Calculated properties

Formula, Space group, Case, Theory, Remark, Result, measured
ilmenite-type ZnTiO3, R-3, -, HSE06, -, calculated largest spacing between adjacent energy levels near the Fermi level 4.863 eV; calculated electronic gap between occupied and empty levels 4.863 eV, band gap 3.1 eV
Mn2SCl2, C2/m, -, DD-r2SCANH, -, calculated largest spacing between adjacent energy levels near the Fermi level 4.278 eV; calculated electronic gap between occupied and empty levels 4.278 eV; maximum site-projected spin moment 4.553 Bohr magnetons, -
Cu2HgBr3I, "Cm, monoclinic", -, HSEsol, -, calculated largest spacing between adjacent energy levels near the Fermi level 1.528 eV; calculated electronic gap between occupied and empty levels 1.528 eV, -
H2Pb3O3I2, "P-1, triclinic", "neutral I monovacancy (1-fold site), 40-atom simulation cell", PBEsol, "doubtful: the moment doesn't fit the electron count, so bands are partly filled on this k-mesh", calculated largest spacing between adjacent energy levels near the Fermi level 1.673 eV; calculated electronic gap between occupied and empty levels 0.000 eV, -
Sr2Bi2O5, "P21/m, monoclinic", "Zn at the Bi position (site 2 of 2), sublattice concentration 1/8", HSE06, -, calculated largest spacing between adjacent energy levels near the Fermi level 2.088 eV; calculated electronic gap between occupied and empty levels 1.393 eV; total magnetization of the cell 1 Bohr magnetons; maximum site-projected spin moment 0.442 Bohr magnetons, -
Mg2Pb2SnS5, "R3m, rhombohedral", -, optB88-vdW, -, calculated largest spacing between adjacent energy levels near the Fermi level 0.423 eV; calculated electronic gap between occupied and empty levels 0.423 eV, -
Cd4HgZn2S7, "Cm, monoclinic", -, HISS, -, calculated largest spacing between adjacent energy levels near the Fermi level 2.483 eV; calculated electronic gap between occupied and empty levels 2.483 eV, -
GeSi5, "R3, rhombohedral", "neutral antisite Ge on the Si sublattice (site 6 of 6), 48-atom simulation cell", r2SCAN, -, calculated largest spacing between adjacent energy levels near the Fermi level 0.559 eV; calculated electronic gap between occupied and empty levels 0.559 eV, -
BaGa2B2O7, Cmcm, -, HSE06, -, calculated largest spacing between adjacent energy levels near the Fermi level 6.035 eV; calculated electronic gap between occupied and empty levels 6.035 eV, -
ferroelectric LiNbO3, -, "Cr at the Nb position, sublattice concentration 1/8", DD-RSH-CAM, doubtful, calculated largest spacing between adjacent energy levels near the Fermi level 3.569 eV, "undoped LiNbO3 (R3c): optical gap 3.68 eV (direct, stoichiometric composition)"
Cs2Sr2AsBi, P4mm, "neutral As interstitial, 24-atom cell", HSE06, -, calculated largest spacing between adjacent energy levels near the Fermi level 0.647 eV; calculated electronic gap between occupied and empty levels 0.647 eV; total magnetization of the cell 1 Bohr magnetons; maximum site-projected spin moment 0.226 Bohr magnetons, -
defect chalcopyrite MnGa2Se4, -, "Cr at the Mn position, sublattice concentration 1/5", DSH, -, calculated largest spacing between adjacent energy levels near the Fermi level 2.667 eV; calculated electronic gap between occupied and empty levels 2.667 eV; total magnetization of the cell 24 Bohr magnetons; maximum site-projected spin moment 4.660 Bohr magnetons, "undoped MnGa2Se4 (defective chalcopyrite, I-4): band gap 2.67 eV (single crystal, 0 K, temperature-dependent optical absorption)"
InCrS3, -, 2D slab, HISS, -, calculated largest spacing between adjacent energy levels near the Fermi level 2.588 eV; calculated electronic gap between occupied and empty levels 2.588 eV; maximum site-projected spin moment 3.054 Bohr magnetons, -
Sb2S2Se, "R3m, rhombohedral", "Cl at the Se position, sublattice concentration 1/7", HSE06+D3(BJ), -, calculated largest spacing between adjacent energy levels near the Fermi level 0.966 eV; calculated electronic gap between occupied and empty levels 0.000 eV, "Sb2S2Se (alloy, Pnma): band gap 1.42 eV (film, optical transmission)"
MgCu2SiS4, "Pmn21, orthorhombic", -, PBEsol, -, calculated largest spacing between adjacent energy levels near the Fermi level 1.728 eV; calculated electronic gap between occupied and empty levels 1.728 eV, "band gap 3.2 eV (powder, UV/Vis/NIR diffuse reflectance)"
AsP, -, "neutral P monovacancy in a sheet, 32-atom simulation cell", HSE06, "doubtful: a missing or small moment may come from starting with too little spin, or none", calculated largest spacing between adjacent energy levels near the Fermi level 1.006 eV; calculated electronic gap between occupied and empty levels 0.000 eV, -
rock-salt AgCl, Fm-3m, -, optB88-vdW, -, calculated largest spacing between adjacent energy levels near the Fermi level 0.891 eV; calculated electronic gap between occupied and empty levels 0.891 eV, band gap 3.25 eV
MgSnN2, "Pna21, orthorhombic", -, PBE0, -, calculated largest spacing between adjacent energy levels near the Fermi level 2.959 eV; calculated electronic gap between occupied and empty levels 2.959 eV, "MgSnN2 (alloy, Fm-3m): band gap 2.3 eV"
WMo3S6Te2, "Pm, monoclinic", -, r2SCAN50, -, calculated largest spacing between adjacent energy levels near the Fermi level 3.352 eV; calculated electronic gap between occupied and empty levels 3.352 eV, -
teepleite (Na2H4BO4Cl), -, -, r2SCAN+D3(BJ), -, calculated largest spacing between adjacent energy levels near the Fermi level 5.619 eV; calculated electronic gap between occupied and empty levels 5.619 eV, -
MgZnSeTe, "R3m, rhombohedral", "neutral Te monovacancy, 28-atom simulation cell", HSE06, -, calculated largest spacing between adjacent energy levels near the Fermi level 1.324 eV; calculated electronic gap between occupied and empty levels 1.324 eV, -
La4Ti3O12, R-3, "Pd substituting for Ti (site 1 of 2), 1 in 6", r2SCAN, -, calculated largest spacing between adjacent energy levels near the Fermi level 2.377 eV; calculated electronic gap between occupied and empty levels 2.377 eV, "undoped La4Ti3O12 (R-3): band gap 3.95 eV (powder, diffuse reflectance onset)"
ThFeH6, "R-3m, rhombohedral", "Lu at the Th position, sublattice concentration 1/4", r2SCAN, -, calculated largest spacing between adjacent energy levels near the Fermi level 1.261 eV; calculated electronic gap between occupied and empty levels 0.000 eV, -
Ba3MgFe2O9, "P-3m1, trigonal", "Co at the Fe position, sublattice concentration 1/6", HSE06, -, calculated largest spacing between adjacent energy levels near the Fermi level 1.022 eV; calculated electronic gap between occupied and empty levels 0.000 eV; total magnetization of the cell 3 Bohr magnetons; maximum site-projected spin moment 3.156 Bohr magnetons, -
MgCdTe2, Pmm2, "Bi substituting for Te (site 6 of 6), 16.7% Bi", HSE06, doubtful, calculated largest spacing between adjacent energy levels near the Fermi level 0.295 eV; total magnetization of the cell 0.333 Bohr magnetons; maximum site-projected spin moment 0.175 Bohr magnetons, -
Cu2CrGaO4, "C2/m, monoclinic", -, DD-r2SCANH, -, calculated largest spacing between adjacent energy levels near the Fermi level 2.888 eV; calculated electronic gap between occupied and empty levels 2.888 eV; maximum site-projected spin moment 2.603 Bohr magnetons, "CuGa0.5Cr0.5O2 (alloy, rhombohedral delafossite, R-3m): band gap 2.86 eV (film, 10 K, UV-Vis transmittance)"
Ag2MnGeS4, "I-4, tetragonal", -, LDA, -, calculated largest spacing between adjacent energy levels near the Fermi level 0.884 eV; calculated electronic gap between occupied and empty levels 0.884 eV, -
ZnC4H2O4, "C2/c, monoclinic", -, HSE06, -, calculated largest spacing between adjacent energy levels near the Fermi level 4.878 eV; calculated electronic gap between occupied and empty levels 4.878 eV, -
Lu2Si2O7, "P41212, tetragonal", "neutral Si monovacancy, 44-atom simulation cell", HSEsol, -, calculated largest spacing between adjacent energy levels near the Fermi level 2.998 eV; calculated electronic gap between occupied and empty levels 2.998 eV; total magnetization of the cell 2 Bohr magnetons; maximum site-projected spin moment 0.701 Bohr magnetons, "undoped Lu2Si2O7 (C2/m): optical gap 7.15 eV (10 K, exciton peak in synchrotron VUV luminescence excitation)"
MgHgZnS3, "P3m1, trigonal", -, MS-PBEl, -, calculated largest spacing between adjacent energy levels near the Fermi level 1.258 eV; calculated electronic gap between occupied and empty levels 1.258 eV, -
Ca2Nb2O7, Fd-3m, "Pt substituting for Nb, 1 in 8", PBEsol, -, calculated largest spacing between adjacent energy levels near the Fermi level 1.611 eV; calculated electronic gap between occupied and empty levels 0.000 eV, undoped Ca2Nb2O7 (phase not stated): band gap 4.3 eV (powder)
CaBiO2I, "I4mm, tetragonal", "Y at the Ca position, sublattice concentration 1/5", r2SCAN, -, calculated largest spacing between adjacent energy levels near the Fermi level 2.409 eV; calculated electronic gap between occupied and empty levels 0.000 eV, -